First-principles data

## Ruddlesden-Popper Sr2TiO4 with 4 Ca for Sr in 4 formula units, lowest arrangement found, stress-free, space group P-421m, the ideal Ruddlesden-Popper cell's axes a ≤ b
LDA results
remark: not checked against measurements
lattice parameter a: 3.827 Å
cell length b: 3.827 Å
cell parameter along the c axis: 11.896 Å
unit-cell volume per formula unit (V/Z): 87.12 Å^3
avg. ∠M–X–M (X = anion linking MX₆ octahedra): 173.0 degrees

## beryllium-substituted bulk Al0.75Sc0.25N in the graphite-like hexagonal phase (sheets held planar, 12.5% of cations substituted, compensated by removing 4.17% of the nitrogen), stress-free, one quasi-random Al30Sc12Be6N46 cell
PBEsol results
remark: not checked against measurements
lattice parameter a: 3.377 Å
unit-cell edge c: 4.207 Å

## Y-substituted Al0.75Sc0.25N in the layered hexagonal phase, kept flat, with Y at 16.7% cation-site occupancy, clamped to the wurtzite phase's (0001) plane at -3% biaxial strain, one quasi-random Al28Sc12Y8N48 cell
r2SCAN results
remark: not checked against measurements
lattice parameter a: 3.253 Å
unit-cell edge c: 4.853 Å

## wurtzite-structure AlN containing 12.5 at.% magnesium and 12.5 at.% silicon relative to total cations, stress-free, one quasi-random Al36Mg6Si6N48 cell
r2SCAN results
remark: not checked against measurements
lattice parameter a: 3.118 Å
unit-cell edge c: 4.989 Å

## polar orthorhombic (Pca21) Hf0.5Zr0.5O2 with Sc on 6.25% of the cation sites, compensating vacancies on 1.56% of the O sites and uncompensated vacancies on 3.12% of the O sites, stress-free, one quasi-random Hf15Zr15Sc2O61 cell
HSE06 results
remark: not checked against measurements
lattice parameter a: 5.246 Å
b-axis length: 5.043 Å
unit-cell edge c: 5.069 Å

## polar orthorhombic (Pca21) Hf0.5Zr0.5O2 with Ca on 6.25% of the cation sites and compensating vacancies on 3.12% of the O sites, (001) film at +2% biaxial strain, one quasi-random Hf15Zr15Ca2O62 cell
PBEsol results
remark: not checked against measurements
lattice parameter a: 5.354 Å
b-axis length: 5.140 Å
unit-cell edge c: 5.034 Å

## Al0.75Sc0.25N (wurtzite), B content 8.33% of cation sites, (0001) film at -2% biaxial strain, one quasi-random Al32Sc12B4N48 cell
r2SCAN results
remark: not checked against measurements
lattice parameter a: 3.146 Å
unit-cell edge c: 5.061 Å

## YCu2Si2 (I4/mmm)
RPBE results
lattice parameter a: 4.0136 Å
unit-cell edge length c: 10.0779 Å

## B1 MgO with 1 substitutional Be on the Mg sublattice per 16-formula-unit supercell, (001) film at +2% biaxial strain, space group Cm, pseudocubic axes a ≤ b
PBEsol results
remark: not checked against measurements
lattice parameter a: 4.281 Å
cell length b: 4.281 Å
cell parameter along the c axis: 4.145 Å
unit-cell volume per formula unit (V/Z): 18.99 Å^3
maximum lattice angle deviation from 90°: 0.2 degrees

## tetragonal YRh2B2C (I4/mmm)
r2SCAN results
lattice parameter a: 3.766 Å
unit-cell edge length c: 10.357 Å

## ThCr2Si2-type BaRh2As2 (I4/mmm)
r2SCAN results
lattice parameter a: 4.056 Å
unit-cell edge length c: 13.015 Å
measured: a = 4.053, c = 12.77 Å (tetragonal ThCr2Si2 type, single crystal X-ray diffraction)

## Ti-doped layered hexagonal Al0.75Sc0.25N with charge-compensating cation vacancies (Ti on 12.5%, vacancies on 4.17% of cation sites), layers held flat, stress-free, one quasi-random Al28Sc12Ti6N48 cell
r2SCAN results
remark: not checked against measurements
lattice parameter a: 3.423 Å
unit-cell edge c: 4.285 Å

## Nb7Ru6B8 (P6/m)
r2SCAN results
lattice parameter a: 9.541 Å
unit-cell edge length c: 3.116 Å

## GaN (wurtzite), La content 25% of cation sites, stress-free, one quasi-random Ga36La12N48 cell
LDA results
remark: not checked against measurements
lattice parameter a: 3.345 Å
unit-cell edge c: 5.355 Å

## zinc-blende-type Al0.75Sc0.25N alloyed with Si, with cation-site fractions of 12.5% Si and 4.17% compensating vacancies, stress-free, one quasi-random Al28Sc12Si6N48 cell
PBEsol results
remark: not checked against measurements
lattice parameter a: 4.474 Å

## AlN (wurtzite), In content 33.3% of cation sites, (0001) film at +1% biaxial strain, one quasi-random Al32In16N48 cell
PBEsol results
remark: not checked against measurements
lattice parameter a: 3.279 Å
unit-cell edge c: 5.203 Å

## wurtzite AlN with Ca on 16.7% of the cation sites and Ti on 16.7% of the cation sites, (0001) film at -2% biaxial strain, one quasi-random Al32Ca8Ti8N48 cell
r2SCAN results
remark: not checked against measurements
lattice parameter a: 3.189 Å
unit-cell edge c: 5.201 Å

## GaN (wurtzite), Sc content 41.7% of cation sites, stress-free, one quasi-random Ga28Sc20N48 cell
LDA results
lattice parameter a: 3.303 Å
unit-cell edge c: 5.125 Å

## wurtzite GaN with Mg on 16.7% of the cation sites and Zr on 16.7% of the cation sites, (0001) film at -2% biaxial strain, one quasi-random Ga32Mg8Zr8N48 cell
r2SCAN results
remark: not checked against measurements
lattice parameter a: 3.227 Å
unit-cell edge c: 5.313 Å

## polar orthorhombic (Pca21) HfO2 with Er on 6.25% of the cation sites and compensating vacancies on 1.56% of the O sites, (111) film at -2% biaxial strain, one quasi-random Hf30Er2O63 cell
PBEsol results
remark: not checked against measurements
lattice parameter a: 5.190 Å
b-axis length: 4.997 Å
unit-cell edge c: 5.048 Å

## zinc-blende-type GaN alloyed with Er at a cation fraction of 33.3%, stress-free, one quasi-random Ga32Er16N48 cell
r2SCAN results
remark: not checked against measurements
lattice parameter a: 4.732 Å

## wurtzite-structure GaN containing 4.17 at.% calcium and 2.08 at.% tantalum relative to total cations, stress-free, one quasi-random Ga45Ca2TaN48 cell
PBEsol results
remark: not checked against measurements
lattice parameter a: 3.213 Å
unit-cell edge c: 5.213 Å

## polar orthorhombic (Pca21) ZrO2 with Er on 6.25% of the cation sites and compensating vacancies on 1.56% of the O sites, (111) film at +2% biaxial strain, one quasi-random Zr30Er2O63 cell
PBEsol results
remark: not checked against measurements
lattice parameter a: 5.302 Å
b-axis length: 5.106 Å
unit-cell edge c: 5.130 Å

## polar orthorhombic (Pca21) HfO2 with Gd on 3.12% of the cation sites and Nb on 3.12% of the cation sites, stress-free, one quasi-random Hf30GdNbO64 cell
LDA results
remark: not checked against measurements
lattice parameter a: 5.189 Å
b-axis length: 4.986 Å
unit-cell edge c: 5.006 Å

## Hf5CuPb3 (P63/mcm)
r2SCAN results
lattice parameter a: 8.663 Å
unit-cell edge length c: 5.853 Å

## rutile TiO2 with 1 Al for Ti and 1 Ta for Ti in 8 formula units, lowest arrangement found, (001) film at +2% biaxial strain, space group Cm, the ideal rutile cell's axes a ≤ b
LDA results
remark: not checked against measurements
lattice parameter a: 4.642 Å
cell length b: 4.642 Å
cell parameter along the c axis: 2.895 Å
unit-cell volume per formula unit (V/Z): 31.19 Å^3
maximum lattice angle deviation from 90°: 0.3 degrees

## Er-substituted AlN in the layered hexagonal phase, kept flat, with Er at 8.33% cation-site occupancy, stress-free, one quasi-random Al44Er4N48 cell
PBEsol results
remark: not checked against measurements
lattice parameter a: 3.357 Å
unit-cell edge c: 4.232 Å

## wurtzite ZnO with Na on 4.17% of the cation sites and In on 4.17% of the cation sites, stress-free, one quasi-random Zn44Na2In2O48 cell
LDA results
remark: not checked against measurements
lattice parameter a: 3.216 Å
unit-cell edge c: 5.173 Å

## Ruddlesden-Popper phase Ca2TiO4, (001) film at -2% biaxial strain, space group Pbca, the ideal Ruddlesden-Popper cell's axes a ≤ b
LDA results
remark: not checked against measurements
lattice parameter a: 3.697 Å
cell length b: 3.697 Å
cell parameter along the c axis: 11.963 Å
unit-cell volume per formula unit (V/Z): 81.77 Å^3
avg. ∠M–X–M (X = anion linking MX₆ octahedra): 153.5 degrees

## AlN (wurtzite), Sc content 8.33% of cation sites, (0001) film at -1% biaxial strain, one quasi-random Al44Sc4N48 cell
PBEsol results
remark: not checked against measurements
lattice parameter a: 3.119 Å
unit-cell edge c: 5.030 Å

## orthorhombic Mo2C (Pbcn)
r2SCAN results
lattice parameter a: 4.728 Å
b-axis length: 6.056 Å
unit-cell edge length c: 5.215 Å
measured: a = 4.733, b = 6.029, c = 5.205 Å (orthorhombic beta phase, 300 K, Pbcn setting, powder XRD, on the paper's own axes)

## ScPdSi (Pnma), axes b < a < c
r2SCAN results
lattice parameter a: 6.575 Å
b-axis length: 4.054 Å
unit-cell edge length c: 7.433 Å
measured: a = 6.558, b = 4.07, c = 7.416 Å (orthorhombic TiNiSi type, 300 K, powder X-ray diffraction, on the paper's own axes)